Simulation summary

In the lab, unstrained InGaZnO4 (R-3m) shows a band gap of 3.5 eV (single crystal). At the evGW0@PBEsol level, InGaZnO4 (R3m) (+3% shear strain between [0001] and [11-20]) shows a calculated direct gap Eg,dir of 3.166 eV.

According to HSE06, Zr2MoCu (Fm-3m, #225) has a lowest zone-center optical phonon frequency (negative if imaginary) of 151.8 cm⁻¹.

According to PBEsol, BaScGeF (P4/nmm) has an electron effective mass of 2.30 m_e.

At the PBEsol level, Sr2Bi2O7 (Imma, #74) (-1.6% axial strain in the [001] direction) (remark: without LO-TO splitting) shows a highest phonon wavenumber at q = 0 (without LO–TO splitting) of 657 cm⁻¹.

At the PBEsol+DMFT level, FeNi3 (I4/mmm, #139) (with the lattice vectors of FePd3) shows a largest lasting magnetic moment of any d shell in the paramagnetic regime of 2.862 μB and a largest instantaneous d-shell magnetic moment of 2.976 μB.

According to PBEsol, CdHg3Se3Te (R3m, #160) has an atomic volume of 30.1 A^3/atom.

At the vdW-DF3-opt2 level, Sc6Cu4AlIn (I4/mmm, #139) shows an E_form of -0.36 eV atom⁻¹.

According to PBEsol, ZrTi4HfN6 (P3m1, #156) (remark: without LO-TO splitting) has a highest phonon wavenumber at q = 0 (without LO–TO splitting) of 589 cm⁻¹.

At the DD-PBE0 level, Al2AsSb (P-4m2, #115) (ε = -1.5% along [110], all other strain components zero) shows a calculated direct gap Eg,dir of 1.120 eV.

At the r2SCAN level, Ga2Al3O8 (C2/m) (+2% biaxial strain in the (010) plane) shows a lowest zone-center optical phonon frequency (negative if imaginary) of 163.5 cm⁻¹.

At the rev-vdW-DF2 level, YInSe3 (P3m1) (remark: without LO-TO splitting) shows a highest phonon wavenumber at q = 0 (without LO–TO splitting) of 236 cm⁻¹.

According to MACE-MPA-0 (machine-learned potential), Hf3TiIn (Imm2, #44) (+3% axial strain in the [100] direction) has an atomic volume of 21.4 A^3/atom.

According to SCAN+rVV10, Cd2STe (Pmn21) has a calculated direct gap Eg,dir of 0.686 eV.

At the r2SCAN level, SrCaO2 (R-3m, #166) (remark: without LO-TO splitting) shows a highest phonon wavenumber at q = 0 (without LO–TO splitting) of 457 cm⁻¹.

At the PBEsol level, Sr2CuO4 (I4/mmm, #139) shows an atomic volume of 12.8 A^3/atom.

According to PET-MAD-S 1.6 (machine-learned potential), Li2In2S3Se (C2, #5) has an atomic volume of 23.6 A^3/atom.

According to r2SCAN+rVV10, H4SnNI3 (R3, #146) (with the lattice vectors of H4SnNBr3) has a calculated direct gap Eg,dir of 0.641 eV.

At the HSE06 level, LaAg4Zn (Cmmm, #65) shows an E_form of -0.22 eV atom⁻¹.

According to LDA, Sr2AlBiO6 (I4/m, #87) has a calculated E_gap of 0.95 eV.

According to SevenNet-l3i5 (machine-learned potential), Sr2La2O2Te3 (C2/m) has a lowest zone-center optical phonon frequency (negative if imaginary) of 50.20 cm⁻¹.

According to r2SCAN, rock-salt yttrium monoarsenide has a modulus of rigidity (Hill average) of 57.45 GPa, a Young's modulus (Voigt–Reuss–Hill average) of 139.7 GPa, a single-crystal elastic constant C11 of 189.5 GPa, a single-crystal elastic constant C12 of 27.97 GPa, a single-crystal elastic constant C44 of 45.61 GPa and a highest Gamma-point phonon wavenumber of the calculated cell of 196.1 cm⁻¹.

According to LDA, Au7Rh (Fm-3m, #225) (with the lattice vectors of Ir7Rh) has a DOS within ~0.2 eV of EF of 0.447 states/eV per atom.

In the lab, Hf3N4 (I-43d) shows a band gap of 1.8 eV (at an unstated temperature, by x-ray absorption and emission). At the WC level, trihafnium tetranitride (R-3m, #166) shows a calculated E_gap of 1.07 eV.

According to LDA, Hf2GeS4Se2 (Cm) (-1.5% uniaxial strain along [010]) has an E(ε) − E(0) of 1.971 meV atom⁻¹ and a longitudinal stress in uniaxial tension (+) or compression (−) of -1.798 GPa.